DFT results

tetragonal lanthanum bismuth aluminum oxide LaBiAl2O6 (P4/nbm)
functional: PBE0
remark: doubtful: it includes the strain energy of another functional's geometry
energy relative to the I-42m order: 2.930 meV/atom

AgCo (P3m1)
functional: PBEsol
density: 10.14 g/cm³
mean distance to the nearest neighbour: 2.522 Å
lattice constant a: 2.679 Å
lattice constant c: 8.793 Å
mean distance from the Co site to its 12 nearest neighbours: 2.614 Å

hexagonal gallium monophosphide
functional: r2SCAN+D3(BJ)
remark: without LO-TO splitting
highest zone-center phonon: 386 cm⁻¹
experiment: GaP (zinc blende, F-43m): highest zone-centre phonon 367 cm⁻¹ (Raman spectroscopy)

Ba2LaFe3O9 (P-3m1), at 10 GPa
functional: LDA
volume: 11 Å³ per atom

cubic Ag2O (disilver oxide) (Fm-3m)
functional: PET-OMAD-S (machine-learned potential)
elastic constant C11: 134.9 GPa
elastic constant C12: 91.39 GPa
elastic constant C44: -6.85 GPa

monoclinic ScTaO4 (scandium orthotantalate) (P2_1/c)
functional: SevenNet-l3i5 (machine-learned potential)
remark: without LO-TO splitting
highest zone-center phonon: 822 cm⁻¹

trigonal NbMo3C2N2 (P3m1), (0001)-plane biaxial strain: +2.4%
functional: r²SCAN
density of states within about 0.2 eV of the Fermi level: 0.288 states/eV per atom
energy relative to the unstrained cell: 25.88 meV/atom
mean in-plane stress, positive in tension: 15.40 GPa

monoclinic Sn2Ge2SeTe3 (Cm)
functional: revPBE
remark: doubtful
electron effective mass: 0.26 electron masses

tetragonal lead cadmium hydride PbCdH4 (P4/mmm), pressurized to 2 GPa
functional: WC
calculated band gap: 0.0 eV

monoclinic magnesium copper oxide MgCuO2 (Cm)
functional: SevenNet-l3i5 (machine-learned potential)
remark: without LO-TO splitting
highest zone-center phonon: 536 cm⁻¹

orthorhombic TaNbCN (Pmm2), under biaxial strain of +2.4% in the (010) plane, other dimensions fixed
functional: PET-OMat-S (machine-learned potential)
lowest optical phonon at the zone centre (negative if imaginary): 152.8 cm⁻¹

TaNbSe5 (I4mm), at 4 GPa
functional: WC
density of states within about 0.2 eV of the Fermi level: 0.474 states/eV per atom